[revPBE+D3] α-sodium antimony disulfide: cell volume per atom = 22.2 Å³/atom; vs lab value: NaSbS2 (P-1): volume 23.95 Å³/atom (diffraction)
[PBE+D3] TaCl3 (C2/m): enthalpy of formation = -1.28 eV atom⁻¹; vs lab value: TaCl3 (phase not stated): formation enthalpy -130.5 kcal/mol (298 K)
[r2SCANh] cubic Laves phase GdRh2: spin moment per Gd atom = 7.17 Bohr magnetons
[rev-vdW-DF2] orthorhombic Bi2ZnB2O7 (bismuth zinc oxyborate) (Pba2): a-axis length = 10.864 Å, lattice constant b = 10.997 Å, c lattice constant = 4.926 Å; vs lab value: a = 10.823, b = 11.016, c = 4.884 Å (293 K, diffraction, on the paper's own axes)
[HSE06+D3] orthorhombic GdScS3 (Pnma): calculated direct gap Eg^dir = 2.84 eV; vs lab value: band gap 2.1 eV (optical band gap)
[rev-vdW-DF2] hexagonal Hg3AsS4Br (P63mc): enthalpy of formation = -0.22 eV atom⁻¹
[revPBE+D3] paramelaconite (Cu4O3): calculated band gap = 0.08 eV; vs lab value: Cu4O3 (I41/amd): optical gap 1.37 eV (the onset of strong absorption, above a weaker tail, at room temperature, by optical absorption, on a film)
[r2SCAN+D4] L12 Cu3Au (Pm-3m): cell volume per atom = 12.9 Å³/atom; vs lab value: volume 13.08 Å³/atom (diffraction)
[r2SCANh] TmAu3 (Pmmn): cell volume per atom = 19.1 Å³/atom; vs lab value: volume 18.83 Å³/atom (diffraction)
[r²SCAN] cubic cadmium sulfide (F-43m): isotropic shear modulus = 17.5 GPa, isotropic Young's modulus = 47.9 GPa, effective isotropic Poisson ratio = 0.368, elastic stiffness coefficient c11 = 72.8 GPa, elastic stiffness coefficient c12 = 54.2 GPa, elastic stiffness coefficient c13 = 54.2 GPa; vs lab value: CdS (P63mc): Young's modulus 41 GPa (polycrystal, 298 K); CdS (hexagonal, P63mc): shear modulus 15 GPa (293 K, polycrystal average from single-crystal data), Poisson's ratio 0.38 (293 K, polycrystal average from single-crystal data)
[LAK] A15 trivanadium silicide: elastic stiffness coefficient c33 = 327 GPa, elastic stiffness coefficient c44 = 82.1 GPa, elastic stiffness coefficient c66 = 82.1 GPa; vs lab value: C44 80.99 GPa (A15, single crystal, 298 K)
[optB86b-vdW] zircon-type ZrSiO4: a-axis length = 6.635 Å, c lattice constant = 6.016 Å; vs lab value: a = 6.606, c = 5.98 Å (single crystal)
[PBE+D3] magnetoplumbite-type strontium hexaferrite (remark: D3 may have made this false; the same as without the splitting, since it is a metal in PBE+D3): maximum Gamma-point phonon wavenumber with the LO-TO correction = 614 cm^-1
[BEEF-vdW] hcp gadolinium (P63/mmc): cell volume per atom = 33.7 Å³/atom; vs lab value: volume 33.10 Å³/atom (diffraction)
[RPBE] triclinic NaYbP2S6 (P-1): spin moment per Yb atom = 0.50 Bohr magnetons
[r2SCAN+rVV10] marcasite-type iron diselenide (Pnnm): crystal cohesive energy = 3.78 eV atom⁻¹
[LDA] gillespite (BaFeSi4O10): bulk elastic modulus = 94 GPa; vs lab value: bulk modulus 62 GPa (gillespite I (tetragonal), single crystal, isothermal, static compression)
[r²SCAN] orthorhombic dinickel silicide: crystal cohesive energy = 5.17 eV atom⁻¹
[r2SCANh] alpha-FeP4 (P21/c), on the r2SCAN structure: calculated direct gap Eg^dir = 2.01 eV; vs lab value: band gap 0.32 eV (monoclinic, 300 K, thermal gap, twice the resistivity activation energy, resistivity vs temperature)
[LAK] trigonal Ni31Si12 (P321): a-axis length = 6.674 Å, c lattice constant = 12.340 Å; vs lab value: a = 6.671, c = 12.288 Å (hexagonal, X-ray diffraction)
[vdW-DF3-opt2] spinel MnV2O4: a-axis length = 8.395 Å; vs lab value: a = 8.51 Å (spinel)
[GGA-PBEsol] RbOs2O6 β-pyrochlore: net magnetic moment μ = 0.00 μB/atom
[HSE] vacancy-ordered double perovskite cesium hexabromostannate (Fm-3m): calculated direct gap Eg^dir = 2.71 eV
[revTPSS] zincblende zinc telluride: longitudinal velocity of sound = 3.71 km/s, transverse sound velocity = 2.03 km/s, θD = 218 K; vs lab value: longitudinal speed of sound 3.8 km/s (298 K), Debye temperature 223 K